Simulation summary

According to PBEsol, gamma-NOTa (-1% uniaxial strain along [010]) has a lattice constant a of 13.12 Å, a lattice constant b of 3.827 Å, a lattice constant c of 6.711 Å, a density of 8.731 g/cm³, a mean distance to the nearest neighbour of 1.944 Å and a shortest distance from Ta to its first shell of neighbours of 1.910 Å. Measurements on NOTa (C2/m) find a = 12.931, b = 3.874, c = 6.698 Å (powder X-ray diffraction, on the paper's own axes).

At the r2SCAN level, S4Se3Zn7 [#160] shows a calculated band gap of 2.01 eV.

According to PBEsol, titanium oxide (TiO2) [#60] (on the lattice of SnO2) has a lowest optical phonon at the zone centre (negative if imaginary) of -203.3 cm⁻¹, a mean electronic relative permittivity of 7.355 and a long-wavelength refractive index (mean over directions) of 2.712. In the lab, unstrained TiO2 (anatase, I41/amd) shows a refractive index of 2.52 (powder, pigment). In the lab, unstrained TiO2 (rutile, P42/mnm) shows an electronic permittivity of 7.3 (square of refractive index).

According to PBEsol, RuVO4 [Cmmm] (+0.5% biaxial strain in the (001) plane) has a longest distance from V to its first shell of neighbours of 1.895 Å and a strain normal to the (001) plane of -0.485 %.

According to PBEsol, the Ag-Al compound AgAl3 [#123] (remark: without LO-TO splitting) has a highest zone-center phonon frequency of 291 cm⁻¹.

At the PBE+D3(BJ) level, AsB4Ga2N5 [#156] shows a volume of 10.8 Å³ per atom.

At the MACE-MPA-0 (machine-learned potential) level, CaO2OsS [#123] (remark: doubtful: it relaxed to a cell whose proportions differ from the given one's by over 8%) shows a formation energy of -1.39 eV per atom.

According to PET-OMat-S (machine-learned potential), PtAl3 [R-3m] has a volume of 16.0 Å³ per atom.

According to r2SCAN, the Ni-Au-In compound NiAuIn2 [#10] (+1.5% biaxial strain in the (100) plane) has a calculated band gap of 0.00 eV.

At the rVV10 level, ordered W0.5Mo0.5Se2 [#164] shows a calculated band gap of 0.80 eV. Experiment gives W0.5Mo0.5Se2 (monolayer, P63/mmc) an optical gap of 1.65 eV (monolayer, 12 K, photoluminescence).

According to PBE+D3(BJ), ordered Ti0.5Zr0.5S2 [#156] has a calculated smallest direct gap of 0.418 eV.

According to HSE06@PBE, AlBGaN3 [#156] has a calculated smallest direct gap of 4.582 eV.

According to SevenNet-l3i5 (machine-learned potential), Ga2Se2Te2Zn [#5] has a shear modulus (Hill average) of 18.10 GPa, a Young's modulus (Hill average) of 45.68 GPa, a Poisson's ratio (Hill average) of 0.262, a longitudinal speed of sound in a polycrystal of 3.311 km/s, a transverse speed of sound in a polycrystal of 1.881 km/s and an elastic Debye temperature of 203.5 K.

According to rSCAN, scandium niobium oxide (ScNbO4) [#115] (at 6 GPa) has a volume of 10.2 Å³ per atom.

At the PBEsol+D3 level, cubic Cl3CsHg [#221] (-0.75% uniaxial strain along [110]) shows a volume of 29.4 Å³ per atom. Experimentally, unstrained Cl3CsHg (Pm-3m) has a volume of 32.20 Å³/atom (diffraction).

According to PBE, lutetium yttrium aluminum oxide (LuYAl2O6) [#123] (at 8 GPa) has a calculated smallest direct gap of 3.678 eV.